spinel ZnNi2O4 ((111) in-plane biaxial strain of +3.6%) was studied in GGA-PBEsol (remark: doubtful: the average over energy may be far from the value at the Fermi level itself, and can even change the other way), where its DOS spin polarization near EF equals 79.73 %.

Al2AsSb (P-4m2, tetragonal) was studied in r²SCAN (remark: without LO-TO splitting), where its highest Γ-point phonon frequency equals 364 cm⁻¹.

In the lab, unstrained MnFeAs (tetragonal, P4/nmm) shows an ordered moment of 3.6 μB (for Mn, 290 K). MnFeAs (P-62m, hexagonal) ((10-10) in-plane biaxial strain of -0.75%) was studied in GGA-PBE, where its maximum local spin moment equals 3.060 Bohr magnetons, its energy difference ΔE with respect to the unstrained lattice equals 1.167 meV/atom and its direction-averaged in-plane stress σip (positive for tension) equals -1.961 GPa.

Si6C5Ge (P3m1, trigonal) (pressurized to 4.5 GPa) was studied in rev-vdW-DF2, where its DOS within ~0.4 eV of EF equals 0.139 states/eV per atom.

Within SevenNet-0+D3(BJ) (machine-learned potential), Sc2InN3 (Immm) is found to have a volume per atom of 11.6 Å^3/atom.

CuAu-type InGaP2 was studied in PBE+D4, where its volume per atom equals 22.8 Å^3/atom.

Hf2TiN3 (P-3m1, trigonal) was studied in TPSS, where its theoretical E_gap equals 0.00 eV.

Within GGA-PBEsol, BaZrGe2Si2 (Imm2, orthorhombic) (remark: doubtful: it includes the strain energy of another functional's geometry) is found to have a ΔEf of -0.38 eV/atom.

Ga3AlP2As2 (Fmm2, orthorhombic) was studied in GGA-PBE, where its energy per atom referenced to the Pmm2 atomic arrangement equals 0.746 meV/atom.

Experiment gives Ti2N (I41/amd) at ambient pressure a volume of 12.58 Å³/atom (diffraction). Within GGA-PBEsol, δ′-dititanium nitride (I4_1/amd, tetragonal) (pressurized to 7.5 GPa) is found to have a volume per atom of 11.9 Å^3/atom.

Measurements on TiO2 (C2/m) find a = 12.197, b = 3.754, c = 6.535 Å (on the paper's own axes). Measurements on TiO2 (TiO2(B), monoclinic, C2/m) at ambient pressure find a density of 3.73 g/cm³. titanium dioxide-B (pressurized to 4 GPa) was studied in GGA-PBE, where its a-axis length equals 12.18 Å, its b lattice parameter equals 3.732 Å, its c-axis length equals 6.574 Å, its density equals 3.713 g/cm^3, its mean nearest-neighbour (NN) spacing equals 1.852 Å and its minimum first-shell coordination distance d_min of O equals 1.766 Å.

SrAl2SnO6 (I-42m, tetragonal) was studied in HSE, where its theoretical Eg (direct) equals 2.345 eV.

BaGa2ZrO6 (P4/mmm, tetragonal) was studied in WC, where its ΔEf equals -2.26 eV/atom.

Experimentally, PbS (Fm-3m) has a formation enthalpy of -100 kJ/mol (298 K). Within LDA, galena (lead(II) sulfide) is found to have a ΔEf of -0.62 eV/atom.

Within EAM (force field), Fe3Co4Pt (Cmmm, orthorhombic) (remark: doubtful: it relaxed to a cell whose proportions differ from the given one's by over 8%) is found to have a bulk modulus K of 221 GPa.

Within GGA-PBEsol, GeSi3O8 (Pmmm, orthorhombic) (pressurized to 10 GPa) is found to have a d_max from Ge to its first coordination shell of 1.860 Å and a change in cell volume of -3.317 %.